DFT results

formula  symmetry  system  experimental value  functional  remark  result
ZnCaRb2F6  #225  -  -  HSE06  -  calculated widest gap near the Fermi level 8.003 eV; calculated gap between filled and empty levels 8.003 eV
stannite-type SnHgCu2Se4  -  -  band gap = 0.17 eV (tetragonal)  M06-HF  -  calculated widest gap near the Fermi level 5.529 eV; calculated gap between filled and empty levels 5.529 eV
tetragonal silicon disulfide  -  Li substitutional on Si (Li(Si)), site fraction 1/8  -  r²SCAN0  doubtful  calculated widest gap near the Fermi level 2.745 eV
Pb6S2SeTe3  C2  neutral Te interstitial, 36-atom cell  -  RS-DDH  -  calculated widest gap near the Fermi level 0.826 eV; calculated gap between filled and empty levels 0.826 eV
FeSb4  #5  -  -  HSE06  -  calculated widest gap near the Fermi level 0.965 eV; calculated gap between filled and empty levels 0.965 eV
CdZn5S3Se3  Cm  neutral Se vacancy (site 2 of 3), 36-atom cell  -  DD-r²SCANH  -  calculated widest gap near the Fermi level 3.164 eV; calculated gap between filled and empty levels 3.164 eV
kesterite CZTSe  #82  W substitutional on Sn (W(Sn)), site fraction 1/5  undoped Cu2ZnSnSe4 (kesterite, I-4): band gap = 1.0 eV (approximate value)  HSE06  -  calculated widest gap near the Fermi level 0.804 eV; calculated gap between filled and empty levels 0.804 eV; net spin moment of the cell 2 μB; largest spin moment on one atom 1.315 μB
cubic Y2O3  Ia-3  Sn substituting for Y (site 1 of 2), 1 in 16  undoped Y2O3 (bixbyite, Ia-3): band gap = 5.5 eV  evGW@r²SCAN  -  calculated widest gap near the Fermi level 3.003 eV; calculated gap between filled and empty levels 1.681 eV
CoB2O4 (cobalt metaborate)  #15  Ga substitutional on Co (Ga(Co)), Ga doping level: 25%  -  r2SCAN  not the ground state; doubtful  calculated widest gap near the Fermi level 1.180 eV
monoclinic tungsten trioxide  #14  -  band gap = 2.7 eV  DD-r²SCANH  -  calculated widest gap near the Fermi level 3.507 eV; calculated gap between filled and empty levels 3.507 eV
CdHgZn2Se4  P1  neutral Hg vacancy, 32-atom cell  -  HSE06  doubtful: the moment doesn't fit the electron count, so bands are partly filled on this k-mesh  calculated widest gap near the Fermi level 1.114 eV; calculated gap between filled and empty levels 0.000 eV; net spin moment of the cell 1.25 μB; largest spin moment on one atom 0.234 μB
ilmenite-type LiNbO3  R-3  B substituting for Li, 12.5% B  undoped LiNbO3 (trigonal, R3c): band gap = 4.2 eV (single crystal)  r²SCAN-L  -  calculated widest gap near the Fermi level 3.518 eV; calculated gap between filled and empty levels 0.239 eV